Calculated properties

crystal, symmetry, functional, calculated E_gap [eV], observed
NaYMnWO6, P-1, r²SCAN, 1.36, -
Hf2N2Te, P21/m, r²SCAN, 1.41, -
K2SrTa2O7, I4/mmm, HSE, 3.61, "optical gap 3.8 eV (roughly, at an unstated temperature, by diffuse reflectance, on a powder)"
sodalite-type Ca4Al6O13, -, HSEsol, 5.55, -